Simulation summary

With MACE-MPA-0 (machine-learned potential), we obtain for Sc₆Au₅Ga (space group Cmmm, No. 65) a volume of 19.7 Å³/atom. Calculations on ScTiPd2 (space group P4/mmm) with PET-OMat-S (machine-learned potential) yield a volume of 17.2 Å³/atom. With rMS-RPBEl, we obtain for CaPdAl2Ge (space group Fmm2) a volume of 19.4 Å³/atom. Calculations on MgNi₂Sb (space group Fm-3m, No. 225) with r2SCAN+rVV10 yield a volume of 14.1 Å³/atom. In experiments on MgNi2Sb (Fm-3m), the volume is 13.84 Å³/atom (diffraction). Calculations on iron monoaluminide (space group Imma, No. 74) with r²SCAN yield a volume of 12.7 Å³/atom. Measurements on FeAl (Pm-3m) find a volume of 12.32 Å³/atom (diffraction). Calculations on CuSi₂P₃ (space group Cm, No. 8) with GGA-PBEsol yield a volume of 17.7 Å³/atom. With GGA-PBEsol, we obtain for Zr₂IrPtCu₂Al₂ (space group P-4m2, No. 115) a volume of 15.5 Å³/atom. Calculations on ScIn₂N₃ (space group Immm, No. 71) with GGA-PBEsol yield a volume of 12.2 Å³/atom.